DFT results

- 3R-gallium selenide, +3% biaxial strain in the (0001) plane: HSE06@PBE calculated bandgap energy 0.70 eV [experiment: unstrained GaSe (R3m): band gap 2.0 eV]
- RbBiO2 (space group R-3m): MACE-MPA-0 (machine-learned potential) formation energy -1.41 eV/atom
- orthorhombic MnSeO<sub>4</sub> (manganese selenate) (space group Ama2): r²SCAN+rVV10 magnetic moment per atom 0.50 μB/atom
- tetragonal Ca<sub>2</sub>K<sub>2</sub>AsP (space group P4mm): GW (G₀W₀@PBE) calculated bandgap energy 2.07 eV
- orthorhombic TiSi (titanium monosilicide) (space group Cmmm), +2% uniaxial strain along [010]: DFT-PBE average DOS within approximately ±0.2 eV of the Fermi level 0.619 states/eV per atom, strain energy 1.689 meV per atom, uniaxial stress (tension positive) 1.721 GPa
- tetragonal CuSe (copper(II) selenide) (space group P4/nmm): PBE+D3(BJ) average DOS within approximately ±0.2 eV of the Fermi level 0.671 states/eV per atom, Fermi-surface average of v<sub>F</sub> 4.789 10⁵ m/s, total energy with respect to the Cmcm structure 32.16 meV per atom
- orthorhombic BiCuSe<sub>2</sub> (space group Pmmn), +0.8% biaxial strain in the (010) plane: PBE+D3(BJ) atomic volume 23.1 Å3/atom
- tetragonal WZrO<sub>5</sub> (space group I4mm): DFT-PBEsol conduction-band effective mass 0.42 m_0
- orthorhombic GeSi<sub>3</sub>O<sub>8</sub> (space group Cmmm), -1.5% biaxial strain in the (001) plane: PET-MAD-S 1.6 (machine-learned potential) strain energy 5.864 meV per atom, average in-plane normal stress (+ tensile, − compressive) -7.926 GPa
- BC2N (space group P2221), +2% uniaxial strain along [001]: DFT (LDA) strain energy 5.713 meV per atom, uniaxial stress (tension positive) 17.27 GPa
- orthorhombic Zn<sub>2</sub>AuMn<sub>3</sub> (space group Cmmm): DFT-PBEsol magnetic moment per atom 1.62 μB/atom
- tetragonal SnRuBa<sub>2</sub>O<sub>6</sub> (space group P4/mmm): MACE-MPA-0 (machine-learned potential) wavenumber of the lowest-lying optical phonon at the Brillouin zone centre (negative if imaginary) 83.60 cm⁻¹
- rhombohedral Al<sub>2</sub>GaScO<sub>6</sub> (space group R3), +4.5% biaxial strain in the (0001) plane, other dimensions held: DFT-PBE wavenumber of the lowest-lying optical phonon at the Brillouin zone centre (negative if imaginary) 142.8 cm⁻¹
- trigonal SnGe<sub>4</sub>Si (space group P3m1), -1.5% biaxial strain in the (11-20) plane: DFT-PBE (remark: without LO-TO splitting) highest phonon wavenumber at q = 0 (without LO–TO splitting) 374 cm⁻¹
- NaCaAsO4 (space group Pnma), +1.5% biaxial strain in the (001) plane: DFT-PBE calculated bandgap energy 3.67 eV
- orthorhombic Ti<sub>2</sub>ZrPb<sub>3</sub>O<sub>9</sub> (space group Pmm2), +2% biaxial strain in the (001) plane: PBEsol0 calculated bandgap energy 4.08 eV